Calculations on Sn2S3Se (P3m1) with PBE+D3(BJ) yield an E_f of -0.50 eV per atom.
Calculations on alpha-moly disilicide with PET-MAD-S 1.6 (machine-learned potential) yield a total energy with respect to the P6222 structure of -32.03 meV atom⁻¹.
When LuTaO4 (P2/c) at ambient pressure is measured, the volume is 11.92 Å³/atom (diffraction). Calculations on M'-type lutetium orthotantalate (pressure: 5 GPa) with SevenNet-l3i5 (machine-learned potential) yield an average volume per atom of 11.6 Å³ per atom.
Calculations on Na2ZnGe (Cmcm) (shear strain of +2.4% between the [010] and [100] directions) with GGA-PBE yield a total energy per atom referenced to zero strain of 0.481 meV atom⁻¹ and a stress in shear of 0.235 GPa.
Experiment gives unstrained InTe (tetragonal TlSe-type, I4/mcm) a band gap of 0.4 eV (77 K, scanning tunnelling spectroscopy). Calculations on InTe (R3m) (+2.4% biaxial strain in the (0001) plane, other dimensions held) with HSE06@PBE (remark: doubtful: the gap is so narrow that the bands may be crossed or inverted) yield a calculated minimum direct band gap of 0.090 eV.
With PET-OMat-S (machine-learned potential), we obtain for TiSiC2 (P6_3mc) (+3% axial strain in the [0001] direction) a total energy per atom referenced to zero strain of 10.22 meV atom⁻¹ and a σ (uniaxial, tension positive) of 9.050 GPa.
Calculations on SnSi5 (Imm2) (pressure: 1 GPa) with revTPSS (remark: doubtful: the gap is so narrow that the bands may be inverted) yield an electron effective mass of 0.26 m₀.
Calculations on caesium silver antimony iodide (P4/mmm) with MACE-MPA-0 (machine-learned potential) yield a VRH shear modulus G of 7.29 GPa, an E_VRH of 18.80 GPa, a c11 of 39.80 GPa, a c12 of 9.62 GPa, a c13 of 8.08 GPa and a c33 of 15.82 GPa.
Calculations on a freestanding sheet of Al4TeSeS2 with DFT-LDA (remark: doubtful) yield an ionization energy of 5.45 eV.
With EAM (force field), we obtain for FePtPdNi (Pmmm) (+1.5% biaxial strain in the (010) plane, other dimensions held) a total energy per atom referenced to zero strain of 7.143 meV atom⁻¹ and a mean biaxial stress (tension positive) of 5.733 GPa.
Calculations on In3GaAs3Bi (Amm2) with GGA-PBEsol yield an average volume per atom of 29.1 Å³ per atom.
With GGA-PBEsol, we obtain for Ir3Pd (Pm-3m) a min. optical phonon freq. at Γ (imag. as negative) of 111.9 cm-1.
With TPSS, we obtain for Sn7Ge2Si7 (P3m1) (pressure: 1 GPa) an electronic DOS in a window of about ±0.4 eV centered on the Fermi energy of 0.164 states/eV per atom.
Experimentally, unstrained WSe2 (P63/mmc) has a highest zone-centre phonon of 310 cm⁻¹ (resonant Raman scattering). Calculations on 2H-WSe2 (P63/mmc) (+0.8% biaxial strain in the (0001) plane) with PBE+D3(BJ) (remark: without LO-TO splitting) yield a highest-frequency Γ mode without LO–TO splitting of 303 cm-1.
Calculations on Cr3Mn3Ir2 (P-6m2) with SevenNet-l3i5 (machine-learned potential) yield a min. optical phonon freq. at Γ (imag. as negative) of 48.80 cm-1.
Calculations on SnSi3 (P3m1) (at 1.5 GPa) with GFN1-xTB (tight binding) yield an average volume per atom of 23.7 Å³ per atom.
When Sn (Fd-3m) is measured, the bulk modulus is 42.5 GPa (semiconducting form). With PET-OMAD-S (machine-learned potential), we obtain for diamond cubic elemental tin a compression modulus of 42 GPa.
With GGA-PBEsol, we obtain for SnSi2O6 (C2) (+1.5% (001) biaxial strain) a cell length a of 9.320 Å, a b lattice parameter of 4.938 Å, a cell parameter along the c axis of 5.649 Å, a ρ of 3.460 g/cc, an average nearest-neighbor distance of 1.670 Å and a shortest center-to-vertex distance in the O coordination polyhedron of 1.632 Å.
With MACE-MPA-0 (machine-learned potential), we obtain for zinc-blende aluminum monophosphide (-0.8% (111) biaxial strain) a total energy per atom referenced to zero strain of 1.677 meV atom⁻¹ and a mean biaxial stress (tension positive) of -1.636 GPa.
Calculations on rhenium (P6_3/mmc) with r²SCAN yield an electronic DOS in a window of about ±0.2 eV centered on the Fermi energy of 0.678 states/eV per atom and a Fermi-surface average of v_F of 5.557 10⁵ m/s.
Calculations on spinel CuCrTiS4 (Imma) with DFT-LDA yield an electronic DOS in a window of about ±0.4 eV centered on the Fermi energy of 0.328 states/eV per atom, a spin polarization ratio near the Fermi energy of 36.90 % and a largest single-site spin moment (m_max) of 3.056 μB.
With BLYP, we obtain for In3AlP3Sb (Pmm2) (remark: doubtful: the gap is so narrow that the bands may be crossed or inverted) a calculated E_gap of 0.02 eV.
With GGA-PBE, we obtain for Ba2SrZr2SnO9 (P3m1) (+1% (0001) biaxial strain) a relative change in the (0001) interplanar spacing of -0.691 %.
With rev-vdW-DF2, we obtain for CdLiBi (P4/nmm) (remark: without LO-TO splitting) a highest-frequency Γ mode without LO–TO splitting of 304 cm-1.